Computed values

As measured, unstrained TiO2 (I41/amd) has a volume of 12.01 Å³/atom (diffraction). Calculations on anatase TiO2 [I4_1/amd] (-2% (110) biaxial strain) with GFN1-xTB (tight binding) yield a mean atomic volume of 9.9 Å³/atom.
Experimentally, ZrRu (Pm-3m) at ambient pressure has a volume of 17.21 Å³/atom (diffraction). With DFT-PBEsol, we obtain for B2 ZrRu [Pm-3m] (external pressure of 8 GPa) a mean atomic volume of 16.3 Å³/atom.
Calculations on Ca4 O5 Zn1 [I4/mmm] with rigid-ion Morse (force field) yield a mean atomic volume of 12.9 Å³/atom.
Calculations on 1T-HfSe2 [P-3m1] with rev-vdW-DF2 yield a mean atomic volume of 24.9 Å³/atom.